First-principles data

Ba₂Ag₂Pd₂Sb₃ (I-4m2)
functional: OFR2
calculated band gap: 0.00 eV

MgLaLuO₄ (Aem2), at 4 GPa
functional: PBEsol
calculated band gap: 3.91 eV

BaFe₄O₇ (P6₃/m)
functional: HSE12s
remark: not the ground state
calculated band gap: 3.58 eV

Cr4ZnGa (P4/nmm)
functional: PBEsol
remark: not the ground state; doubtful
calculated band gap: 0.00 eV

matlockite-type BaFBr
functional: HSE06
calculated band gap: 6.05 eV
expt.: band gap = 8.3 eV (excitation spectrum threshold)

Ag₂SbAlTe₄ (C2)
functional: r²SCAN0
calculated band gap: 1.88 eV

C₁₀H₄N₂S₂ (P-1), +0.5% biaxial strain in the (010) plane
functional: DD-r²SCANH
calculated band gap: 3.71 eV

La2Fe2CoPtB4 (C222), -1.5% uniaxial strain along [001]
functional: HSE06
calculated band gap: 0.00 eV

PtZnC₄N₄ (P4₂/mcm), at 3 GPa
functional: HSE06
calculated band gap: 5.06 eV

CsSbTe2 (R3m), +3.6% shear strain between [0001] and [11-20]
functional: HSE06
calculated band gap: 1.08 eV

Hg2Mg3S4Se (R3m), +4.5% shear strain between [11-20] and [0001]
functional: HSE06
calculated band gap: 1.50 eV

C6Br4O6Ru2 (C2/m), +1.2% shear strain between [100] and [010]
functional: HSE06+D3
calculated band gap: 3.55 eV

Ti2Ta3Si4 (P21/c), on the lattice of Hf2Ta3Si4
functional: optB88-vdW
calculated band gap: 0.00 eV

UCo4Sn (F-43m), +1.5% uniaxial strain along [111], other dimensions held
functional: r2SCAN
calculated band gap: 0.00 eV

Sc₂CuInO₅ (P3m1), at 3 GPa
functional: PBEsol
calculated band gap: 0.00 eV

WTlF₆ (R-3)
functional: PBEsol
calculated band gap: 0.00 eV